First-principles data

InGaAlN3 [P3m1]
functional: GW (G0W0@PBE)
calculated energy gap: 1.3 eV

PbCaSn2O6 [P4/mmm], at 4 GPa
functional: DFT (PBE)
calculated energy gap: 1.5 eV

cubic KBH4 [F-43m], -2% uniaxial strain along [110]
functional: HSE06@PBE
calculated energy gap: 7.4 eV

monoclinic Al₄NbMo [P2], at 10 GPa
functional: r²SCAN+D3(BJ)
calculated energy gap: 0.0 eV

Bi₂Te₃ (bismuth(III) telluride), 2D form, +2% biaxial strain in its plane
functional: HSE03
calculated energy gap: 1.1 eV

In3NPAs [P3m1]
functional: WC
calculated energy gap: 0.0 eV

hexagonal SiO₂ (silicon dioxide) [P6₂22]
functional: PBE0@PBE
calculated energy gap: 8.1 eV
observed: SiO2 (amorphous, fused silica): band gap 8.9 eV

cubic Cs₂PtI₆ (cesium hexaiodoplatinate) [Fm3̄m], +2.4% biaxial strain in the (001) plane
functional: HSE06@PBE
calculated energy gap: 1.3 eV
observed: unstrained Cs2PtI6 (Fm-3m): optical gap 1.3 eV (powder, UV-vis-NIR with integrating sphere)

GaSbSe₂Te, 2D form, +1.5% biaxial strain in its plane
functional: HSE06@PBE
calculated energy gap: 0.5 eV

SnAsSe3, sheet, +2.4% uniaxial strain in its plane, at right angles to a shortest lattice vector
functional: HSE03
remark: doubtful: the k-points may have missed a band edge, or a crossing of bands
calculated energy gap: 1.0 eV

trigonal PbSi₂C₃ [P3m1], at 3 GPa
functional: DFT (PBEsol)
calculated energy gap: 0.3 eV

MgZn2O3 [P3m1]
functional: revPBE
calculated energy gap: 1.5 eV
observed: MgZn2O3 (alloy, P63mc): band gap 3.99 eV (film, optical transmission)